First-principles data

Fe₁₁TiP₈O₃₂ [P1̄]; r2SCAN+U; bulk modulus: 100 GPa
strontium pyroniobate (Sr₂Nb₂O₇) [Fd3̄m]; PBEsol; bulk modulus: 152 GPa
La₃O₇ [Cm]; r2SCAN; bulk modulus: 88 GPa
GaAuHf [P6̄m2]; r2SCAN; bulk modulus: 146 GPa
Al₃BO₆ [Pnma]; r2SCAN; bulk modulus: 230 GPa
InPdMo₄N₂ [P2/m]; r2SCAN; bulk modulus: 238 GPa
Fe2CoAs [F-43m]; r2SCAN; bulk modulus: 197 GPa
InAu₇Ni [P312]; r2SCAN; bulk modulus: 149 GPa
VUAgO₆ [P2₁/c]; r2SCAN; bulk modulus: 44 GPa
La₁₁BaSb₄Te₈ [P4/mmm]; r2SCAN+rVV10; bulk modulus: 56 GPa
Ga₄As₂O₉ [Pbam]; r2SCAN; bulk modulus: 107 GPa
GaFe₂Te [P6₃/mmc]; PBEsol; bulk modulus: 45 GPa
W₂TaC₃ [P6̄2m]; r2SCAN; bulk modulus: 367 GPa
SnC₂N₄ [Pbcn]; r2SCAN+rVV10; bulk modulus: 46 GPa
NaCl-type cerium nitride; r2SCAN; bulk modulus: 123 GPa [measured: bulk modulus = 135.2 GPa (powder, angle-dispersive synchrotron XRD in diamond anvil cell)]
TcSc₃Ba₄O₁₂ [R3̄m]; r2SCAN; bulk modulus: 128 GPa